* ScNiP [P6_3/mmc]: r²SCAN mean atomic volume 14.7 Å³/atom
* Ca3Cu2Si2 [C2/m]: r²SCAN mean atomic volume 22.5 Å³/atom
* sodium yttrium bromide [Fddd]: r2SCAN+rVV10 mean atomic volume 30.1 Å³/atom
* PuAl4 [I4/mmm]: r²SCAN mean atomic volume 19.8 Å³/atom
* BaPtP [P213]: r²SCAN mean atomic volume 23.6 Å³/atom
* CaScMg2Si2 [Pmn2_1]: r²SCAN mean atomic volume 20.9 Å³/atom
* IrBe [Cmcm]: GGA-PBE mean atomic volume 11.0 Å³/atom
* SrBNCl2 [R3m]: r2SCAN+rVV10 mean atomic volume 21.5 Å³/atom
* Nd4PO4Cl [P-3m1]: r²SCAN mean atomic volume 19.5 Å³/atom
* Na2Zn(SeO4)2·2H2O [P-1]: r²SCAN mean atomic volume 10.8 Å³/atom; vs experiment: volume = 10.91 Å³/atom (diffraction)
* Sr3NTe [Pm-3m]: r2SCAN+rVV10 mean atomic volume 27.6 Å³/atom
* rhabdophane-type neodymium(III) phosphate: r²SCAN mean atomic volume 15.6 Å³/atom; vs experiment: NdPO4 (P21/c): volume = 12.14 Å³/atom (diffraction)
* FeO2 [P42/mnm]: r2SCAN+U mean atomic volume 10.1 Å³/atom; vs experiment: FeO2 (P1): volume = 14.21 Å³/atom (diffraction)
* LaPdSb2 [P4/nmm]: r²SCAN mean atomic volume 26.0 Å³/atom
* TiP [P63/mmc]: GGA-PBEsol mean atomic volume 15.0 Å³/atom
* PdPtSi [C2/m]: r²SCAN mean atomic volume 15.4 Å³/atom